Computed values

crystal & space group & system & measured & theory & volume per atom [Å^3/atom] \\
\hline
Mo$_{3}$NbN$_{4}$ & #186 & - & - & DFT-r2SCAN & 10 \\
HfZrSnO6 & P-1, No. 2 & - & - & r²SCAN+rVV10 & 12 \\
Ni$_{3}$BaSe$_{4}$ & #7 & - & - & DFT-r2SCAN & 21 \\
MnRhZrO5 & P21/c & - & - & r²SCAN+U & 11 \\
SiNH & #14 & no spin & - & r²SCAN+rVV10 & 12 \\
Fe5SiB2 & I4/mcm & - & - & DFT-PBEsol & 9 \\
Al$_{9}$ZnFe$_{5}$ & #79 & - & - & DFT-r2SCAN & 13 \\
GaP$_{3}$N$_{6}$ & #14 & - & - & r²SCAN+rVV10 & 11 \\
MoTaO & #5 & - & - & DFT-r2SCAN & 15 \\
TaGa$_{2}$Cu$_{2}$Se$_{5}$ & #2 & - & - & r²SCAN+rVV10 & 21 \\
VAg$_{3}$O$_{4}$ & #114 & - & VAg3O4 (C2/c): volume = 14.55 Å³/atom (153 K, diffraction) & DFT-r2SCAN & 14 \\
IrSF & #148 & - & - & r²SCAN+rVV10 & 15 \\